DFT results

Crystal & Space group & System & Theory & Remark & Highest-frequency Γ mode without LO–TO splitting [cm-1] & measured \\
\hline
ZnIn2S4 & P63mc & - & PBE+D3(BJ) & without LO-TO splitting & 370 & - \\
akimotoite (MgSiO3) & R-3 & +3% biaxial strain in the (0001) plane, other dimensions held & r2SCAN & without LO-TO splitting & 755 & unstrained MgSiO3 (R-3): highest zone-centre phonon = 802 cm⁻¹ (powder, 293 K, Raman spectroscopy) \\